DFT results

TiNiAgAl (No. 216) (at 8 gigapascals) was studied in SevenNet-l3i5 (machine-learned potential), where its min. optical phonon freq. at Γ (imag. as negative) equals 136.2 cm-1.
Within DFT-LDA, FeAlGe (No. 129) (under +6.75% shear between [110] and [001]) is found to have a min. optical phonon freq. at Γ (imag. as negative) of 153.5 cm-1.
Within DFT-LDA, Ba3Pd3Zn3Ga2Si (No. 8) is found to have a N(E) within ~0.4 eV of EF of 0.605 states/eV per atom.
Within r2SCAN+D3(BJ), HfSnSe2Te2 (No. 12) (remark: doubtful: it relaxed to a cell whose proportions differ from the given one's by over 8%) is found to have an average volume per atom of 29.7 Å³ per atom.
Within DFT (r2SCAN), SrCu2 (No. 191) is found to have a min. optical phonon freq. at Γ (imag. as negative) of 115.3 cm-1.
ordered Na1.5Li0.5SrO2 (No. 8) was studied in RS-DDH, where its calculated smallest direct gap equals 5.670 eV.
NbTaCr (No. 74) was studied in hybrid DFT (HSE06), where its calculated band gap equals 0.00 eV.
Within DFT (r2SCAN), Y2ZnGeO6 (R3) is found to have an average volume per atom of 11.4 Å³ per atom.
Cd4SSe3 (R3m) (-1% biaxial strain in the (0001) plane) was studied in DFT (PBEsol), where its total energy per atom referenced to zero strain equals 1.517 meV/atom and its mean in-plane stress (negative in compression) equals -0.897 GPa.
Within hybrid DFT (HSE06), SnZrI4Cl2 (No. 2) is found to have a vL (polycrystal) of 2.257 km s⁻¹, an aggregate shear-wave velocity VS of 1.357 km s⁻¹ and a θD from the mean sound velocity of 132.0 K.
Within hybrid DFT (HSE06), KTiF5 (No. 71) (constrained to the KZrF5 lattice) is found to have a calculated band gap of 6.35 eV.
Within PBEsol+SOC, Lu2BiTe (No. 166) is found to have a N(E) within ~0.2 eV of EF of 0.415 states/eV per atom.
Hf3SnH (No. 221) was studied in BEEF-vdW, where its formation energy per atom equals -0.25 eV/atom.
Within DFT (r2SCAN), B5N2As3 (No. 44) is found to have an average volume per atom of 10.2 Å³ per atom.
Rh2ZnB2 (No. 139) was studied in DFT-LDA, where its formation energy per atom equals -0.34 eV/atom.
ordered BaSi0.5Ge0.5O3 (No. 4) was studied in DFT (PBEsol), where its D_calc equals 4.811 g/cc, its mean nearest-neighbor separation equals 1.861 Å, its lattice parameter a equals 4.567 Å, its b equals 12.64 Å, its lattice parameter c equals 5.636 Å and its ∠(a, c) of the conventional cell equals 90.18 degrees.
CoGe2 (No. 64) (under +3.6% shear between [001] and [100]) was studied in hybrid DFT (HSE06), where its calculated band gap equals 0.00 eV. Experimentally, unstrained CoGe2 (phase not stated) has a band gap of 0 eV (metallic, no gap).
Within DFT (r2SCAN), Rh2PdAl (No. 139) is found to have a basal-plane ρλ of 8.316 10⁻¹⁶ Ω m² and a ρ × λ parallel to the c axis of 12.36 10⁻¹⁶ Ω m².
ordered AgTe0.25S1.75 (No. 1) (under biaxial strain of +1.2% in the (001) plane) was studied in DFT (PBEsol) (remark: without LO-TO splitting), where its highest Γ-point phonon frequency equals 418 cm-1.
Ca2ZnO3 (No. 71) (constrained to the Sr2ZnO3 lattice) was studied in DFT-LDA, where its min. optical phonon freq. at Γ (imag. as negative) equals -162.3 cm-1.
NaCaAs (No. 216) was studied in DFT (PBEsol), where its calculated band gap equals 1.63 eV.
Within HSE06+D3(BJ), Sb2Se2Te (R-3m) (-1% uniaxial strain along [11-20]) is found to have an average volume per atom of 26.7 Å³ per atom. As measured, unstrained Sb2Se2Te (R3m) has a volume of 28.79 Å³/atom (diffraction).
K3Ag3Sb2 (R-3m) was studied in DFT (PBEsol) (remark: doubtful), where its mean electronic dielectric constant ε∞ equals 9.405, its average κL at 300 K equals 0.550 W/m·K, its phonon thermal conductivity κph in the plane normal to c at 300 K equals 0.601 W/m·K, its c-axis lattice thermal conductivity at 300 K equals 0.447 W/m·K, its average lattice thermal conductivity of the isotopically pure crystal at 300 K equals 0.551 W/m·K and its isotropically averaged refractive index n(λ → ∞) equals 3.067.
Within PET-OMat-S (machine-learned potential), FeNi2Te4 (C2/m) (at 2.5 GPa) (remark: without LO-TO splitting) is found to have a highest Γ-point phonon frequency of 210 cm-1.
Within DFT (PBEsol), ordered Ta0.5Nb0.5Bi (No. 25) (under biaxial strain of +2% in the (010) plane) (remark: doubtful: it relaxed to a cell whose proportions differ from the given one's by over 8%) is found to have a min. optical phonon freq. at Γ (imag. as negative) of 36.92 cm-1.
TaRuCu2 (No. 139) was studied in PBEsol+SOC (remark: doubtful: it includes the strain energy of another functional's geometry), where its formation energy per atom equals -0.08 eV/atom.
MgZn5Se6 (No. 156) was studied in PET-OMAD-S (machine-learned potential), where its min. optical phonon freq. at Γ (imag. as negative) equals 28.38 cm-1.
CdSn2Br6 (C2/m) was studied in r2SCAN+rVV10, where its me* equals 0.55 m_0.
InAg (P63/mmc) was studied in r2SCAN+rVV10, where its calculated band gap equals 0.00 eV.
Within WC, Mo3As2P (P-62c) (remark: doubtful: it includes the strain energy of another functional's geometry) is found to have a mixing enthalpy with respect to P-6m2 MoP and P-6m2 MoAs of 19.47 meV/atom.
Within DFT (PBEsol), LaCo2In2B (P4/mmm) is found to have a N(E) within ~0.2 eV of EF of 0.591 states/eV per atom, a spin polarisation in the vicinity of the Fermi level of 23.07 %, a GH of 66.81 GPa, an isotropic Young's modulus in the Voigt–Reuss–Hill (VRH) scheme of 168.4 GPa, an elastic stiffness c11 of 225.9 GPa and an elastic stiffness c12 of 60.72 GPa.
IrCu8 (No. 139) (+1.5% uniaxial deformation along [110]) was studied in PET-MAD-S 1.6 (machine-learned potential), where its average volume per atom equals 11.9 Å³ per atom.